- trigonal Cs₃RbCu₂F₉ (P3̄m1, #164): r²SCAN net spin moment 0.0 Bohr magnetons per atom
- monoclinic Li₂SnGeSe₄ (Cm, #8): r2SCAN + SOC magnitude of the valence-band spin splitting 90 meV, spin-splitting energy ΔE (CB) 21 meV
- monoclinic CuNpSe₂ (P2₁/c, #14): r²SCAN V/N 22 A^3/atom; vs measured: volume = 21.90 Å³/atom (100 K, diffraction)
- monoclinic Tl₃Ca₂OsO₆ (C2/m, #12): r²SCAN electron effective mass 0.40 m_e
- Ba2AmOsO6 (Fm-3m): r²SCAN imaginary dielectric function ε2 (interband only) at 0.5 eV 6.4, imaginary dielectric function ε2 (interband only) at 0.75 eV 4.7, imaginary dielectric function ε2 (interband only) at 1 eV 4.2, imaginary dielectric function ε2 (interband only) at 1.25 eV 5.0, imaginary dielectric function ε2 (interband only) at 1.5 eV 6.1, imaginary dielectric function ε2 (interband only) at 2 eV 1.2
- Sc4Ru5In (P4/mmm): r²SCAN average Bader charge of Sc 1.49 e, average Bader charge of Ru -1.28 e, average Bader charge of In 0.46 e
- monoclinic Tl₃InSe₂ (C2/m, #12): r2SCAN+rVV10 ρλ product along the least favorable axis 97.6 ×10⁻¹⁶ Ω m²
- CuAu-ordered GaAlN₂: r²SCAN elastic modulus c11 406 GPa, elastic modulus c12 49.7 GPa, elastic modulus c13 157 GPa, elastic modulus c33 292 GPa, elastic modulus c44 175 GPa, elastic modulus c66 70.6 GPa